Computed values

Compound  Symmetry  Case  Theory  Remark  Result  experimental value
La2PtCuGe2  P-6m2, hexagonal  -  HSE06  -  minimum optical phonon frequency ω_min at the Γ point (imaginary modes negative) 25.75 cm⁻¹  -
Au3AlGa2O6  C2/m, monoclinic  -  MS-PBEl  -  ΔEf -1.33 eV per atom  -
Zn4TeSeCl4  C2/m, monoclinic  -  LDA  doubtful: it includes the strain energy of another functional's geometry  ΔEf -0.80 eV per atom  -
α-B  R-3m, rhombohedral  +2.25% uniaxial strain along [11-20]  r2SCAN  -  low-frequency dielectric constant 9.2  unstrained B (β-B, R-3m): static permittivity 13 (at 0.5 MHz)
ScAgPdIn  I-4m2, tetragonal  on the lattice of ScIrPdIn  r²SCAN+rVV10  -  N(E) within ~0.2 eV of EF 0.460 states/eV per atom; average Fermi velocity 5.075 10⁵ m/s  -
B1 HfN  -  +1.2% uniaxial strain along [111]  r2SCAN  -  atomic volume 11.6 Å3/atom  unstrained HfN (Fm-3m): volume 11.53 Å³/atom (diffraction)
ordered Ge0.75Sn0.25O2  Pmmm, orthorhombic  -  WC  -  atomic volume 10.5 Å3/atom  -
Hg2Zn4TeSSe4  C2, monoclinic  -  PET-MAD-S 1.6 (machine-learned potential)  -  minimum optical phonon frequency ω_min at the Γ point (imaginary modes negative) 27.90 cm⁻¹  -
Hf3SSe4Te  P3m1, trigonal  -  rVV10  without LO-TO splitting  maximum zone-center phonon frequency (no LO-TO splitting) 281 cm⁻¹  -
Mg2LaZn2  I4/mmm  -1% biaxial strain in the (110) plane  HISS+SOC  -  atomic volume 23.1 Å3/atom  -
Na3H2At  I4/mmm, tetragonal  +1% biaxial strain in the (001) plane  HSE06  -  calculated lowest direct bandgap 4.427 eV  -
KBC  P63/mmc, hexagonal  -  SG4  -  atomic volume 11.3 Å3/atom  -
F  P63/m, hexagonal  at 1 GPa  CHGNet 0.3.0+D3(BJ) (machine-learned potential)  doubtful: it relaxed to a cell whose proportions differ from the given one's by over 8%; without LO-TO splitting  maximum zone-center phonon frequency (no LO-TO splitting) 1061 cm⁻¹  -
TaRu4Al3  Pmmm  -  SevenNet-0 (machine-learned potential)  without LO-TO splitting  maximum zone-center phonon frequency (no LO-TO splitting) 336 cm⁻¹  -
Rb4HCl2Br  P2/m, monoclinic  -  r2SCAN  -  Rb-site bond length averaged over the 6 nearest neighbours 3.307 Å  -
ThOsH6  R-3m, rhombohedral  +3% biaxial strain in the (10-10) plane  r2SCAN  -  unit-cell edge length c 11.98 Å; density 9.834 g/cm³; average nearest-neighbor distance 1.790 Å; minimum first-shell distance around Os 1.688 Å; longest Os bond length in the first coordination shell 1.689 Å; strain perpendicular to the (10-10) plane -1.713 %  -
Zr4V3CrGe4  C2/m, monoclinic  -  PET-OMAD-S (machine-learned potential)  without LO-TO splitting  maximum zone-center phonon frequency (no LO-TO splitting) 294 cm⁻¹  -
HgZn2Te3  P3m1, trigonal  -  PBEsol  doubtful: the gap is so narrow that the bands may be inverted  CBM effective mass 0.03 m_e  -
Ta2WTi3  Amm2, orthorhombic  -  HSE06  -  N(E) within ~0.2 eV of EF 0.901 states/eV per atom  -
ordered LiSe0.75S0.25  P3m1, trigonal  +5.4% shear strain between [0001] and [11-20]  MACE-MPA-0 (machine-learned potential)  without LO-TO splitting  maximum zone-center phonon frequency (no LO-TO splitting) 327 cm⁻¹  -
Tl2SnPbS3  Cm, monoclinic  -  r²SCAN+rVV10+SOC  doubtful: the gap is so narrow that the bands may be inverted  CBM effective mass 0.21 m_e  -
Y2Ag4Ga3Si  Amm2, orthorhombic  -  HSEsol  -  N(E) within ~0.4 eV of EF 0.322 states/eV per atom; enthalpy of mixing ΔH_mix from the I4/mmm end members YAg2Si2 and YAg2Ga2 -6.098 meV atom⁻¹  -
HfTe3  P21/m, monoclinic  -  r²SCAN+D3(BJ)  -  average nearest-neighbor distance for tellurium atoms 2.852 Å  -
CuGaSTe  I212121  -  r2SCAN  -  CBM effective mass 0.12 m_e  -
MgHfIrZn  F-43m, cubic  -  r2SCAN  -  ΔEf -0.54 eV per atom  -
Ba2LaTaO6  R-3, rhombohedral  -  MACE-MPA-0 (machine-learned potential)  -  atomic volume 16.6 Å3/atom  -
SbSO3F  P21/m, monoclinic  -  SevenNet-0 (machine-learned potential)  -  atomic volume 17.9 Å3/atom  -
PtRhB2  I-4m2, tetragonal  at 1.5 GPa  PBEsol  -  atomic volume 13.1 Å3/atom  -
Ta3Rh  Fm-3m, cubic  -  HSE06  -  ΔEf -0.28 eV per atom  -
InAlB2P4  Pmm2, orthorhombic  at 10 GPa  PBEsol  -  minimum optical phonon frequency ω_min at the Γ point (imaginary modes negative) 68.33 cm⁻¹  -
CdSn4Te5  I4/mmm, tetragonal  -  HSEsol  -  atomic volume 30.2 Å3/atom  -
MgBeZn2S4  R3m  -  r²SCAN+SOC  doubtful: it includes the strain energy of another functional's geometry  ΔEf -1.16 eV per atom  -